DFT results

Q: What does r²SCAN give for Mg2InB3 (space group R-3m)?
A: The V/N is 13.0 Å3/atom.

Task: estimate the r²SCAN result for LuPd₂Au (space group P4₂/mmc).
Answer: V/N 17.2 Å3/atom

Task: estimate the r²SCAN result for Ba₂ZnTeO₆ (space group R3̄m).
Answer: V/N 14.1 Å3/atom

Task: estimate the GGA-PBEsol result for Na2H(OH) (space group Pm).
Answer: V/N 11.7 Å3/atom

Task: estimate the r2SCAN+rVV10 result for Na₄BaO₃ (space group R3̄m).
Answer: V/N 15.5 Å3/atom

Q: What does r²SCAN give for Nb₂O₅ (space group P2₁) (no spin)?
A: The V/N is 14.7 Å3/atom.
Experiment gives Nb2O5 (C2/c) a volume of 11.91 Å³/atom (diffraction).

Task: estimate the r²SCAN result for BaSr(TeO3)2 (space group P1) (no spin).
Answer: V/N 18.9 Å3/atom

Q: What does r²SCAN give for fcc Ga (no spin)?
A: The V/N is 17.8 Å3/atom.
Experiment gives Ga (Cmcm) a volume of 18.63 Å³/atom (220 K, diffraction).

Q: What does GGA-PBE give for KPo (space group P6₃/mmc)?
A: The V/N is 46.6 Å3/atom.

Task: estimate the r²SCAN result for Cs2BrClF2 (space group P4/mmm).
Answer: V/N 29.4 Å3/atom

Q: What does r2SCAN+rVV10 give for Cs₃BiO₃ (space group P2₁3)?
A: The V/N is 27.1 Å3/atom.

Q: What does GGA-PBE give for ThPdAg (space group I4/mmm)?
A: The V/N is 22.3 Å3/atom.

Task: estimate the r2SCAN+rVV10 result for Li₂AlCl₅ (space group P2₁).
Answer: V/N 23.7 Å3/atom

Task: estimate the r²SCAN result for Ba₃Hf₂O₇ (space group I4/mmm).
Answer: V/N 15.8 Å3/atom

Q: What does r²SCAN give for LiNi₂Ge₂ (space group P3̄m1)?
A: The V/N is 13.2 Å3/atom.

Q: What does HSE06+D3 give for LiBaSb (space group Pnma)?
A: The V/N is 28.4 Å3/atom.
Experiment gives LiBaSb (P63/mmc) a volume of 31.22 Å³/atom (293 K, diffraction).

Task: estimate the optB86b-vdW result for SrMg₄Sb₂Te₂ (space group R3̄m).
Answer: V/N 28.5 Å3/atom

Q: What does r2SCAN+rVV10 give for NaTlB₂S₆ (space group P1)?
A: The V/N is 20.9 Å3/atom.

Q: What does r2SCAN+rVV10 give for KGeBrF₂ (space group P2₁/m)?
A: The V/N is 23.2 Å3/atom.

Task: estimate the r²SCAN result for Mo₂CH (space group P6₃/mmc).
Answer: V/N 10.1 Å3/atom

Q: What does r2SCAN+rVV10 give for columbite-type MgV₂O₆?
A: The V/N is 10.0 Å3/atom.
In the lab, MgV2O6 (C2/m) shows a volume of 11.28 Å³/atom (diffraction).

Task: estimate the r²SCAN result for Li₂IrPd (space group Pmm2).
Answer: V/N 13.4 Å3/atom

Q: What does r²SCAN give for La₃Ir₄Ge₁₃ (space group Pm3̄n)?
A: The V/N is 19.2 Å3/atom.

Task: estimate the r2SCAN+U result for Li₂ZnUO₄ (space group Cm).
Answer: V/N 11.3 Å3/atom